| Formula | Space group | Case | Functional | Remark | Result | measured |
|---|---|---|---|---|---|---|
| ordered W0.5Mo0.5O3 | P21, no. 4 | - | DFT (PBEsol) | - | formation energy per atom -2.12 eV/atom | - |
| ZrPtGe | P-43m | - | vdW-DF | doubtful: it includes the strain energy of another functional's geometry | ΔE relative to the F-43m configuration 384.6 meV per atom | - |
| GaPtCu6 | P4/mmm, no. 123 | -3% (110) biaxial strain, out-of-plane dimension fixed | RPBE | - | electronic density of states near the Fermi level (within about 0.2 eV) 0.336 states/eV per atom | - |
| Al2Cu3Ru3 | R-3m, no. 166 | - | PET-OMat-S (machine-learned potential) | - | atomic volume 13.1 Å3/atom | - |
| 4H-barium ruthenate | - | +3% isotropic strain within the (0001) plane | DFT (PBEsol) | doubtful | electronic density of states near the Fermi level (within about 0.4 eV) 0.620 states/eV per atom; energy difference ΔE with respect to the unstrained lattice 17.45 meV per atom | - |
| 3R-silver cobalt oxide | - | - | DFT (PBE) | - | calculated density 7.529 g cm⁻³; mean NN distance 2.111 angstrom; unit-cell parameter a 2.848 angstrom; lattice constant c 18.73 angstrom; average nearest-neighbor distance at the 6-coordinate Ag site 2.700 angstrom | a = 2.873, c = 18.336 Å (3-layer polytype, powder) |
| WPbNa6O8 | P2, no. 3 | - | r2SCAN meta-GGA | doubtful: it includes the strain energy of another functional's geometry | formation energy per atom -1.88 eV/atom | - |
| NiCo4Hf5 | P4/mmm, no. 123 | +3% isotropic strain within the (001) plane | PET-OMat-S (machine-learned potential) | - | energy difference ΔE with respect to the unstrained lattice 18.38 meV per atom; mean in-plane stress σ_∥ (positive = tensile) 6.114 GPa | - |